Q: What does HSE06 hybrid DFT give for CdAl₄As₄S [R3m, #160]?
A: The computed direct band gap is 2.410 eV.

Task: estimate the PBE0+SOC result for Al₃B₂N₅ [R3m, #160].
Answer: computed direct band gap 6.059 eV

Q: What does DD-r2SCANH give for InSeI [C2/m]?
A: The computed direct band gap is 2.885 eV.

Q: What does DFT-LDA give for monoclinic gallium(III) oxide ((001) biaxial strain, ε = -2%)?
A: The computed direct band gap is 2.499 eV.
In the lab, unstrained Ga2O3 (β, monoclinic, C2/m) shows a smallest direct gap of 4.76 eV.

Q: What does HSE06+D3(BJ) give for P2Se [P21/m] (+1.5% biaxial strain in the (001) plane, other dimensions held)?
A: The computed direct band gap is 0.778 eV, the strain energy is 4.207 meV atom⁻¹ and the mean in-plane stress σ∥ (positive = tensile) is 2.272 GPa.

Q: What does N12-SX give for Hf₂SnSe₆ [P3̄m1, #164] ((0001) biaxial strain, ε = +1.5%)?
A: The computed direct band gap is 1.873 eV.

Task: estimate the HSE06+D3(BJ) result for Cu₂Bi₂O₂SSe [P4mm, #99] (-1.2% uniaxial strain parallel to [001]).
Answer: computed direct band gap 1.640 eV, strain energy 0.602 meV atom⁻¹ and tension-positive uniaxial stress -1.011 GPa
When unstrained BiCuOS0.5Se0.5 (alloy, P4/nmm) is measured, the band gap is 0.89 eV (infrared diffuse reflectance).

Q: What does v2-sregTM give for double perovskite strontium aluminum tantalate ((110) biaxial strain, ε∥ = +3%, ε⊥ = 0)?
A: The computed direct band gap is 3.580 eV.

Q: What does HSE06 hybrid DFT give for ScGaAl2N4 [Pm] (at 16 GPa)?
A: The computed direct band gap is 4.770 eV.

Q: What does DFT (PBEsol) give for In₅Ga₂P₅As₂ [R3m, #160] (under 2 GPa pressure)?
A: The computed direct band gap is 0.214 eV.

Q: What does DFT (PBEsol) give for Ga₂AlPAs₂ [P3m1, #156]?
A: The computed direct band gap is 1.017 eV.

Q: What does DD-RSH-CAM give for Mg₆SO₃Se₂ [P1, #1] ((100) biaxial strain, ε = +3%)?
A: The computed direct band gap is 3.399 eV.

Task: estimate the HSE06 hybrid DFT result for HfSnO₄ [Cmmm, #65].
Answer: computed direct band gap 4.114 eV

Task: estimate the PBE0-1/3 result for As₂Te₅ [Fdd2, #43].
Answer: computed direct band gap 2.464 eV

Task: estimate the HSE06 hybrid DFT result for HfSi₂C₃ [Pmm2, #25].
Answer: computed direct band gap 1.946 eV

Task: estimate the r2SCAN meta-GGA result for KNa₂P [Pmmn, #59].
Answer: computed direct band gap 0.718 eV

Task: estimate the DFT (PBEsol) result for LiZnPSe₄ [I4̄, #82] (at the lattice parameters of LiZnPS₄).
Answer: computed direct band gap 1.684 eV

Q: What does r2SCAN+D3(BJ) give for cadmium(II) oxide [P6₃/mmc, #194] (remark: doubtful: the gap is so narrow that the bands may be crossed or inverted)?
A: The computed direct band gap is 0.428 eV.
As measured, CdO (Fm-3m) has a smallest direct gap of 2.22 eV (polycrystal, optical, degenerate n-type, annealed at 800 C, Burstein-shifted, photocurrent spectroscopy).

Task: estimate the HSE06 hybrid DFT result for Au₂InAlTe₄ [I4̄, #82].
Answer: computed direct band gap 0.578 eV and harmonic average of the effective mass of holes over crystal directions 0.142 mₑ

Task: estimate the DFT-LDA result for InAl4As4Sb [I-4m2] (on the lattice of GaAl4As4Sb).
Answer: computed direct band gap 1.059 eV

Q: What does PBEsol+D3 give for LiBr₂ [P1̄, #2]?
A: The computed direct band gap is 1.743 eV.

Task: estimate the DFT-LDA result for 2H-barium nickelate ((101̄0) biaxial strain, ε = -0.75%).
Answer: computed direct band gap 1.108 eV

Q: What does LC-ωPBE give for Zn₃Se₂Te [P3m1, #156]?
A: The computed direct band gap is 6.101 eV.

Task: estimate the DD-r2SCANH result for PdTeO₃ [P2₁/m, #11] ((001) biaxial strain, ε = -1%).
Answer: computed direct band gap 2.533 eV

Q: What does TM give for barium orthovanadate [R3̄m, #166] ((0001) biaxial strain, ε∥ = -1.5%, ε⊥ = 0) (remark: doubtful: the cell isn't fully relaxed)?
A: The computed direct band gap is 4.040 eV.
Measurements on unstrained Ba3V2O8 (rhombohedral, R-3m) find an optical gap of 4.0 eV (fundamental absorption boundary, optical absorption).

Q: What does DFT (PBEsol) give for MgCd₃STe₃ [Amm2, #38]?
A: The computed direct band gap is 0.543 eV.

Q: What does HSE06 hybrid DFT give for ordered SrS₀.₂Se₀.₈ [I4/mmm, #139] (under 3 GPa pressure)?
A: The computed direct band gap is 3.042 eV.

Q: What does MN15-L give for Al₃P₂As [I4̄m2, #119] ((001) biaxial strain, ε = +0.5%)?
A: The computed direct band gap is 2.264 eV.

Task: estimate the DFT-LDA result for Ba3OS2 [P-3m1] (+2.4% uniaxial strain along [1-100]).
Answer: computed direct band gap 1.896 eV

Task: estimate the GW (G0W0 from r2SCAN) result for ordered Sn₀.₇₅Ge₀.₂₅O₂ [P4̄m2, #115] ((110) biaxial strain, ε = +1%).
Answer: computed direct band gap 3.562 eV

Task: estimate the optB88-vdW result for half-Heusler titanium cobalt antimonide (-1% uniaxial strain parallel to [110]).
Answer: computed direct band gap 1.656 eV

Q: What does HSE06 hybrid DFT give for KClF [I4/mmm, #139]?
A: The computed direct band gap is 4.754 eV.